Simulation summary

| Crystal | Symmetry | System | Functional | Remark | Result | lab value |
|---|---|---|---|---|---|---|
| ordered AlP0.5As0.5 | R3m | - | LDA | - | lowest Γ-point phonon frequency excluding acoustic modes (imaginary reported as negative) 62.45 cm⁻¹; mean electronic dielectric constant ε_∞ 8.851; static refractive index n(0) averaged over directions 2.975; optical birefringence (extraordinary minus ordinary) 0.000 | - |
| Pb2AsTaO6 | Amm2 | +1% uniaxial strain along [001] | revPBE | - | calculated minimum direct energy gap 1.613 eV | - |
| Co5Ag2Cu | P3m1 | - | EAM (force field) | without LO-TO splitting | maximum zone-center phonon frequency (no LO-TO splitting) 305 cm⁻¹ | - |
| TaSnS2Se2 | - | ultrathin sheet, +1.6% biaxial strain in its plane | revPBE | doubtful | workfunction 5.20 eV | - |
| EuGaO3 | C2/m | - | PBEsol | - | cell volume per atom 13.7 A^3/atom | - |
| Cs2AuF4 | I4/mmm | - | PBE | - | mean density of states in a window of roughly ±0.2 eV centred on E_F 0.364 states/eV per atom | - |
| NaAlSi | P4/nmm | - | LDA | without LO-TO splitting | maximum zone-center phonon frequency (no LO-TO splitting) 407 cm⁻¹ | - |
| ordered Ga0.5Al0.5As0.5Sb0.5 | R3m | - | PBE | - | cell volume per atom 27.1 A^3/atom | - |
| CoNbSe4 | P-6m2 | -1% biaxial strain in the (0001) plane | rev-vdW-DF2 | - | calculated electronic band gap 0.00 eV | - |
| ordered Cd0.25Hg0.75Se | P-43m | -0.5% biaxial strain in the (001) plane | r2SCAN | - | calculated electronic band gap 0.00 eV | - |
| B2 PtAl | Pm-3m | - | MEAM (force field) | - | energy difference ΔE with respect to the P213 phase -202.1 meV/atom | - |
| TaP | P-6m2 | - | PET-OMat-S (machine-learned potential) | without LO-TO splitting | maximum zone-center phonon frequency (no LO-TO splitting) 364 cm⁻¹ | TaP (non-centrosymmetric body-centred tetragonal (NbAs type), I41md): highest zone-centre phonon = 410.9 cm⁻¹ (single crystal, 300 K, polarized micro-Raman) |
| Ta4NbC5 | R-3m | - | PET-MAD-S 1.6 (machine-learned potential) | - | cell volume per atom 11.1 A^3/atom | - |
| CsSnI2Br perovskite | P4/mmm | +2% uniaxial strain along [100] | MS2 | doubtful: the gap is so narrow that the bands may be crossed or inverted | calculated electronic band gap 0.12 eV | unstrained CsSnI2Br (phase not stated): optical gap = 1.37 eV (Tauc plot) |
| KO | P-62m | - | PBEsol | doubtful | directionally averaged hole effective mass (harmonic mean) 5.770 m0 | - |
| SrC2N2Te2 | C2/c | - | r2SCAN | doubtful | directionally averaged hole effective mass (harmonic mean) 1.288 m0 | - |